First-principles data

Task: estimate the DFT-PBE result for the La-Pt-In compound LaPtIn₂ in #63.
Answer: energy of formation -0.76 eV per atom

Q: What does r²SCAN+rVV10 give for Cs2MnCrO4 in I-4?
A: The net moment is 0.38 μB per atom.

Q: What does r²SCAN+U give for Cs₃CoO₃(O₂) in #12?
A: The volume is 22.7 Å³ per atom.

Q: What does r²SCAN+D4 give for Au₃TeI in #160?
A: The calculated band gap is 2.81 eV.

Q: What does DFT-r2SCAN give for the La-Cd-Bi compound La₂Cd₇Bi₇ in #8?
A: The density is 7.84 g/cm³, the energy above competing phases is 46 meV/atom, the cohesive energy is 2.25 eV/atom and the states at Fermi level is 0.22 per eV per atom.

Q: What does r²SCAN+rVV10 give for TlV₃O₆(SeO₃)₂ in #173?
A: The volume is 13.5 Å³ per atom.
Experimentally, it has a volume of 13.96 Å³/atom (296 K, diffraction).

Task: estimate the r²SCAN+rVV10 result for Ho4O4(BO3)Cl in P21/c.
Answer: bulk modulus 132 GPa

Q: What does G0W0 with spin-orbit coupling give for Cs₂LiAlI₆ (cesium lithium aluminum iodide) in #225?
A: The calculated band gap is 2.72 eV.

Task: estimate the r²SCAN+U result for LiCuFeF₆ (lithium copper iron fluoride) in #7.
Answer: largest atomic moment 4.04 μB, magnetisation 0.47 T and lead of parallel spins over the best other order -26 meV per magnetic atom

Task: estimate the DFT-PBE result for CePdIn in P-62m.
Answer: bulk modulus 79 GPa

Task: estimate the DFT-r2SCAN result for Y₂NiVO₆ (yttrium nickel vanadium oxide) in #14.
Answer: net moment 0.00 μB per atom

Q: What does DFT-r2SCAN give for KNaAg₂F₅ (potassium sodium silver fluoride) in #26?
A: The net moment is 0.00 μB per atom.

Task: estimate the DFT-PBE result for PbI₂ (lead iodide) in #8.
Answer: density 5.18 g/cm³, energy above competing phases 73 meV/atom and cohesive energy 2.46 eV/atom
As measured, PbI2 (2H, P-3m1) has a density of 6.16 g/cm³. As measured, PbI2 (P-3m1) has a cohesive energy of 1.97 eV per atom.

Task: estimate the DFT-PBE result for AlBO₃ in #15.
Answer: volume 7.7 Å³ per atom
In experiments on AlBO3 (R-3c), the volume is 7.91 Å³/atom (diffraction).

Task: estimate the DFT-r2SCAN result for Rb2PbTa2O7 in I4/mmm.
Answer: volume 15.2 Å³ per atom

Task: estimate the r²SCAN+U result for CrRuF₇ (chromium ruthenium fluoride) in #11.
Answer: largest atomic moment 2.21 μB, magnetisation 0.00 T and lead of parallel spins over the best other order -24 meV per magnetic atom

Q: What does DFT-r2SCAN give for the Sr-Ca-Al compound SrCaAl in #62?
A: The energy of formation is -0.14 eV per atom.

Task: estimate the DFT-r2SCAN result for MoRuP in Pnma.
Answer: largest atomic moment 0.49 μB, magnetisation 0.00 T, size of the spin polarisation at Fermi level 0.0 % and lead of parallel spins over the best other order -8 meV per magnetic atom

Q: What does r²SCAN+rVV10 give for AgPN₂ in #122?
A: The density is 6.33 g/cm³ and the cohesive energy is 4.30 eV/atom.

Task: estimate the r²SCAN+rVV10 result for Cs2PdI2Br4 in I4/mmm.
Answer: volume 35.0 Å³ per atom
Experimentally, it has a volume of 36.38 Å³/atom (diffraction).

Q: What does DFT-r2SCAN give for GaTaF₆ (gallium tantalum fluoride) in #2?
A: The net moment is 0.25 μB per atom.

Task: estimate the DFT-PBEsol result for LiBe5H11 in C2221.
Answer: calculated band gap 3.67 eV

Q: What does PBEsol+DMFT at 600 K with U = 4.3 eV, paramagnetic give for MnTiBr4 in P-3m1 (u: 4.3, double counting: following, kelvin: 600)?
A: The paramagnet's gap by DMFT is 1.1 eV, the paramagnet's largest lasting local moment along one axis by DMFT is 4.8 μB and the largest instantaneous local moment along one axis by DMFT is 4.85 μB.

Task: estimate the DFT-r2SCAN result for Au₃SbS₃ in #161.
Answer: volume 22.9 Å³ per atom